DFT results

formula & space group & system & theory & remark & result & measured \\
\hline
HfSn2S6 & R-3 & - & PET-OMat-S+D3(BJ) (machine-learned potential) & - & average volume per atom 22.4 A^3/atom & - \\
Ba1 Li2 Na2 P2 & R$\bar{3}$m, #166 & - & M05-2X & - & theoretical lowest direct band-gap energy E$_{dir}$ 3.672 eV & - \\
Ag1 In1 O5 S1 & C2/c, #15 & - & r2SCAN+D3(BJ)-ATM & - & average electronic part of the relative permittivity 3.291; static refractive index n(0) averaged over directions 1.814 & - \\
Cu2 Gd1 In1 & Fm$\bar{3}$m, #225 & - & r2SCAN & - & lowest ω$_{opt}$(Γ) (< 0 if imaginary) 100.3 1/cm & - \\
Ba1 Br1 Se1 & Immm, #71 & [010] axis strained by -4.5%, remaining dimensions unchanged & r2SCAN & without LO-TO splitting & highest-frequency Γ mode without LO–TO splitting 270 1/cm & - \\
As3 B2 In4 Sb3 & P3m1, #156 & - & TM & - & average volume per atom 25.9 A^3/atom & - \\
rhombohedral BiFeO3 & R3c & - & PBEsol & without LO-TO splitting & highest-frequency Γ mode without LO–TO splitting 563 1/cm & highest zone-centre phonon = 598.84 cm⁻¹ (R3c, E mode, highest Raman-active mode) \\
Mo3 Ta5 & P4/mmm, #123 & - & vdW-DF2 & - & DOS within ~0.2 eV of E$_F$ 0.993 states/eV per atom & - \\
LaTaO$_4$ (lanthanum tantalate) & P2/c, #13 & - & r2SCAN & without LO-TO splitting & highest-frequency Γ mode without LO–TO splitting 795 1/cm & LaTaO4 (P21/c): highest zone-centre phonon = 832 cm⁻¹ (polycrystal, 97.5% dense, infrared reflectivity fit) \\
ZnSiN$_2$ (zinc silicon nitride) & I$\bar{4}$2d, #122 & - & LDA & doubtful: it includes the strain energy of another functional's geometry & formation energy per atom -1.08 eV/atom & - \\
Cr1 Rh3 & Pm$\bar{3}$m, #221 & - & SCAN & doubtful: it includes the strain energy of another functional's geometry & formation energy per atom -0.20 eV/atom & - \\
MgCdZnO3 & P-3m1 & -3% uniaxial strain along [0001], other dimensions held & PBEsol & - & theoretical band gap 1.22 eV & - \\